compound & space group & case & method & result & experiment \\
\hline
Zr3Mg2N5 & Immm, no. 71 & (100) surface & DFT-PBEsol & work function 2.64 eV & - \\
H2BPO5 & P1, no. 1 & - & r2SCAN+rVV10 & volume 9.2 Å³ per atom & - \\
AgCuAl2S4 & I-4 & - & hybrid DFT (HSE06) & volume 20.0 Å³ per atom & - \\
In2Ca9O12 & P1, no. 1 & - & hybrid DFT (HSE06) & calculated least direct gap 4.57 eV & - \\
ThCuCsTe3 & Cmcm, no. 63 & - & hybrid DFT (HSE06) & volume 37.4 Å³ per atom & - \\
NiPtSi & P4/nmm & - & DFT (r2SCAN) & net moment 0.00 μB per atom & - \\
B2TeO6 & R-3, no. 148 & neutral oxygen vacancy (VO), O-rich & DFT (r2SCAN) & defect formation energy 3.82 eV & - \\
Al3Co5 & Cmmm, no. 65 & - & DFT (r2SCAN) & root-mean-square Fermi velocity 6.79 10⁵ m/s; plasma frequency along a 4.68 eV; plasma frequency along b 4.34 eV; plasma frequency along c 4.97 eV & - \\
Ni9Co2 & Cmcm, no. 63 & - & DFT (r2SCAN) & density 9.19 g/cm³; energy above competing phases 36 meV/atom; cohesive energy 4.64 eV/atom; states at Fermi level 0.99 per eV per atom & - \\
BN & P63/mmc, no. 194 & - & HSE06+D3 & volume 9.5 Å³ per atom & volume = 9.04 Å³/atom (diffraction) \\
TaHfC2 & R-3m, no. 166 & neutral carbon vacancy (VC) & DFT (r2SCAN) & change of the net moment by a vacancy 0.00 μB & - \\
Zn7CuGe8N16 & P1, no. 1 & - & DFT (r2SCAN) & energy of formation -0.26 eV per atom & - \\